formula; space group; functional; remark; formation energy [eV/atom]; experiment
W3O5S4; Amm2; rev-vdW-DF2; -; -1.25; -
stannite Cu2Se4SnZn; -; GGA-PBE; doubtful: it includes the strain energy of another functional's geometry; -0.31; Cu2Se4SnZn (I-4): formation enthalpy -392 kJ/mol (calorimetry of direct synthesis from the elements)
tetragonal Co9NdSi2; I4_1/amd, #141; GGA-PBE; -; -0.28; -
monoclinic CoO4Pt2Zn; P2/m, #10; r²SCAN; doubtful: it includes the strain energy of another functional's geometry; -1.01; -